At the AM05 level, Al3 N8 V3 (P6̄, #174) (under +1.5% shear between [11̄00] and [0001]) (remark: doubtful) shows a density of states within about 0.4 eV of the Fermi level of 0.164 states/eV per atom.
According to PET-MAD-S 1.6 (machine-learned potential), Ge2SSe3 (C2) (+1.6% uniaxial strain along [001]) has a lowest optical phonon at the zone centre (negative if imaginary) of 60.90 cm⁻¹.
At the GFN1-xTB (tight binding) level, Al2 As4 Ga3 In1 P2 (P1, #1) (P1 configuration, 50% heteroatomic pairs) shows a volume of 23.0 Å³/atom.
At the PET-MAD-S 1.6 (machine-learned potential) level, C15 NbCo2 (Fd-3m) shows a volume of 12.4 Å³/atom. Experimentally, NbCo2 (Fd-3m) has a volume of 12.95 Å³/atom (diffraction).
According to DFT (PBE), a sheet of WMoSe4 (+0.8% biaxial strain in its plane) has an ionization energy of 5.24 eV.
According to DFT (PBEsol), ordered W₀.₇₅Mo₀.₂₅O₂ (P6̄m2, #187) (remark: doubtful: the gap is so narrow that the bands may be inverted) has a hole mass (harmonic mean over directions) of 0.464 m_e.
At the DFT (PBEsol) level, zinc-blende AlP (F-43m) shows a calculated smallest direct gap of 3.132 eV. Measurements on it find a smallest direct gap of 3.6 eV (298 K).
At the DFT-LDA level, Ni1 Pd1 (R3̄m, #166) shows a net magnetic moment of 0.51 μB/atom.
At the DFT-LDA level, ordered Sc₀.₂₅Al₀.₇₅N (P3m1, #156) (using the GaAl₃N₄ cell parameters) shows a hole mass (harmonic mean over directions) of 1.207 m_e.
At the DFT (r2SCAN) level, Al2 Ga3 In1 P6 (Pm, #6) ([010] axis strained uniaxially by +1.5%) shows a hole mass (harmonic mean over directions) of 0.279 m_e.
At the RPBE level, Zr2VRu3Si3 (Amm2) shows a net magnetic moment of 0.14 μB/atom.
At the RPBE level, Ge1 Mo1 Si1 (I4mm, #107) (+1% isotropic strain within the (001) plane) shows a calculated band gap of 0.00 eV.
According to rSCAN, C1 Ge1 Si1 Sn1 (P3m1, #156) (remark: doubtful: it includes the strain energy of another functional's geometry) has a formation energy of 0.51 eV/atom.
At the PBE+U level, Ba1 O8 Sr2 V2 (R3̄m, #166) shows a formation energy of -3.03 eV/atom.
According to DFT (PBEsol), Al2 Ga3 In1 N6 (P3m1, #156) (+1% isotropic strain within the (112̄0) plane) has a strain normal to the (11-20) plane of -0.646 %.
According to PET-OMAD-S (machine-learned potential), Zn5Sn (R32) has a volume of 17.4 Å³/atom.